Compound; Symmetry; System; Method; Calculated band gap [eV]; measured
α-lithium gallate; -; -; DD-r2SCANH with spin-orbit coupling; 7.60; LiGaO2 (Pna21): optical gap = 5.6 eV (at an unstated temperature, on a sample made by ion exchange)
Tl2O; R-3m; -; HSE06; 0.91; -
β-pentalithium aluminate; -; -; GW (G0W0 from r2SCAN); 8.37; -
brannerite-type zinc metavanadate; -; -; r2SCAN; 2.62; band gap = 2.09 eV (powder, diffuse reflectance)
Cs₂ZnO₂; P2₁/c; -; HSE06; 3.28; -
ZrCuSi₂; Imm2; NSP calculation; r2SCAN; 0.00; -
Cs2PbO2; P21/c; -; HSE06; 3.13; -
tetragonal BiOI; P4/nmm; -; HSE06; 2.33; band gap = 1.86 eV
Rb₂Zn₂O₃; P2₁/c; -; HSE06; 3.10; -
cubic strontium chloride; -; -; r2SCAN+rVV10; 5.87; band gap = 7.5 eV
K2NiF4-type dicalcium silicate; I4/mmm; -; HSE06; 6.12; -
Ag₂WSe₄; I4̄2m; -; HSE06; 1.51; -
anhydrite (calcium sulfate); -; -; DD-r2SCANH; 10.61; -
LiLaSn; Pnma; -; PBEsol; 0.00; -
Mg₆MoH₁₂; R3̄; -; r2SCAN+rVV10; 1.54; -
Sc₂O₂Se; P3̄m1; start: r²SCAN; GW (G0W0 from r2SCAN); 2.79; -
CaAl2Si2-type BaMg₂As₂; -; -; HSE06; 1.68; -
CrZr₆I₁₂; R3̄; -; HSE06; 1.59; -
Ag₃TaSe₄; P4̄3m; -; r2SCAN+rVV10; 1.85; -
SnAs2O7; C2/c; -; HSE06; 4.71; -
CsAs4O6F; P6/mmm; -; HSE06; 4.70; -
Ga₃Al₂P₅; Cmc2₁; -; r2SCAN; 1.95; -
K2NiF4-type Sr₂HfO₄; -; -; HSE06; 5.27; -
Ba₂TeSe; R3̄m; -; HSE06; 2.39; -
Cu₃I₂Cl; P3̄m1; -; r2SCAN+rVV10; 1.40; -
NbReO₆; P2₁; -; HSE06; 2.64; -
bismuth chloride (BiCl₃); Fddd; -; HSE06; 4.34; -
EuGd2O4Cl; I-4m2; -; r2SCAN; 0.86; -
Nb₂Sn₅; P1̄; -; r2SCAN+rVV10; 0.00; -
Li₂RaBaH₆; P6₃/mmc; -; r2SCAN; 3.38; -
HgCd₂Cl₆; R3̄m; -; HSE06; 3.61; -
Li2TiCl6; P-31m; -; evGW0; 5.25; -